DFT results

At the HSE level, LiCuF2 (space group R-3m) shows a lattice parameter a of 2.940 Å, a unit-cell edge length c of 17.42 Å, a theoretical density of 4.144 g/cm^3 and an average nearest-neighbor distance ⟨dNN⟩ of 1.875 Å. As measured, KNi2Se2 (I4/mmm) at ambient pressure has a = 3.909, c = 13.412 Å (300 K, diffraction). According to GGA-PBEsol, KNi2Se2 (space group I4/mmm) (at 4 GPa) has a lattice parameter a of 3.823 Å, a unit-cell edge length c of 12.21 Å, a theoretical density of 5.852 g/cm^3, an average nearest-neighbor distance ⟨dNN⟩ of 2.501 Å, a minimum first-shell coordination distance d_min of Ni of 2.323 Å and a longest Ni bond length in the first coordination shell of 2.323 Å. At the r²SCAN level, Al2 Cs1 Rb1 S4 (space group #5) (ε_[010] = -1%, uniaxial) shows a lattice parameter a of 7.504 Å, a unit-cell edge length b of 11.99 Å, a unit-cell edge length c of 5.770 Å, a theoretical density of 2.779 g/cm^3, an average nearest-neighbor distance ⟨dNN⟩ of 2.589 Å and a minimum first-shell coordination distance d_min of Rb of 3.598 Å. As measured, unstrained SrS (NaCl type, Fm-3m) has a density of 3.7 g/cm³. As measured, unstrained SrS (rock salt, Fm-3m) has a = 6.01 Å. At the r²SCAN level, rock-salt SrS (space group Fm-3m) (-0.8% uniaxial strain along [111]) shows a lattice parameter a of 6.040 Å, a theoretical density of 3.609 g/cm^3, an average nearest-neighbor distance ⟨dNN⟩ of 3.020 Å, a minimum first-shell coordination distance d_min of S of 3.020 Å, a longest S bond length in the first coordination shell of 3.020 Å and a mean ε_trans of 0.224 %. At the HSE level, InGa3P2Sb2 (space group P-4m2) (-3% biaxial strain in the (001) plane) shows a lattice parameter a of 4.054 Å, a unit-cell edge length c of 12.14 Å, a theoretical density of 5.238 g/cm^3, an average nearest-neighbor distance ⟨dNN⟩ of 2.493 Å, a minimum first-shell coordination distance d_min of P of 2.408 Å and a longest P bond length in the first coordination shell of 2.542 Å. According to HSE, Al2 N3 Sc1 (space group #187) (ε_[1-100] = -0.75%, uniaxial) has a lattice parameter a of 3.453 Å, a unit-cell edge length c of 12.71 Å, a theoretical density of 3.546 g/cm^3, an average nearest-neighbor distance ⟨dNN⟩ of 1.988 Å, a minimum first-shell coordination distance d_min of Al of 1.968 Å and a longest Al bond length in the first coordination shell of 2.186 Å. At the r²SCAN level, ScGaAlN3 (space group I4mm) shows a lattice parameter a of 3.056 Å, a unit-cell edge length c of 12.65 Å, a theoretical density of 5.165 g/cm^3, an average nearest-neighbor distance ⟨dNN⟩ of 2.028 Å, a minimum first-shell coordination distance d_min of Ga of 1.995 Å and a longest Ga bond length in the first coordination shell of 2.231 Å. At the r2SCAN+D3(BJ) level, Al3 Ga3 S3 Se2 Te1 (space group #157) ((0001) biaxial strain, ε = -1%) shows a lattice parameter a of 6.384 Å, a unit-cell edge length c of 8.139 Å, a theoretical density of 3.883 g/cm^3, an average nearest-neighbor distance ⟨dNN⟩ of 2.395 Å, a minimum first-shell coordination distance d_min of Al of 2.336 Å and a longest Al bond length in the first coordination shell of 2.471 Å.